First-principles data

| compound | space group | method | remark | highest Γ-point phonon frequency [1/cm] | expt. |
|---|---|---|---|---|---|
| BaBiO3 | Pm-3m | r2SCAN | has imaginary modes; without LO-TO splitting | 439 | BaBiO3 (breathing-distorted perovskite, C2/m): highest zone-centre phonon 565 cm⁻¹ (Raman scattering) |
| monoclinic Ca4GaNbO8 | P2_1/c | r2SCAN | has imaginary modes; without LO-TO splitting | 816 | - |
| Sr3Cr2NbO9 | P-3m1 | r2SCAN+U | has imaginary modes; without LO-TO splitting | 839 | - |
| trigonal YScIrO6 | P-31c | r2SCAN | without LO-TO splitting | 735 | - |
| cubic Ag3InTiSe4 | P-43m | r2SCAN+rVV10 | without LO-TO splitting | 303 | - |
| Sr2YVO6 | C2/m | r2SCAN | has imaginary modes; without LO-TO splitting | 788 | - |
| Lu2MnSe4 spinel | - | r2SCAN+rVV10 | without LO-TO splitting | 214 | - |
| monoclinic La2CuPtO6 | C2/m | r2SCAN | has imaginary modes; without LO-TO splitting | 637 | - |
| orthorhombic SrLaAgTeSe2 | Cmcm | r2SCAN+rVV10 | without LO-TO splitting | 174 | - |
| orthorhombic BaLaAgSe2S | Cmcm | r2SCAN+rVV10 | without LO-TO splitting | 265 | - |
| tetragonal Ba(PF6)2 | P-4m2 | r2SCAN+rVV10 | without LO-TO splitting | 886 | - |
| orthorhombic SrNb2F11 | Ibam | r2SCAN | has imaginary modes; without LO-TO splitting | 641 | - |